First-principles data

AlGaO3 in R3c
functional: DFT-LDA
calculated band-gap energy: 3.8 eV
experiment: AlGaO3 (alloy, R-3c): band gap = 6.45 eV (film, XPS energy-loss onset)

GaAlN2 in P3m1, no. 156, at the lattice parameters of InAlN2
functional: GW (G₀W₀@PBEsol)
calculated band-gap energy: 2.8 eV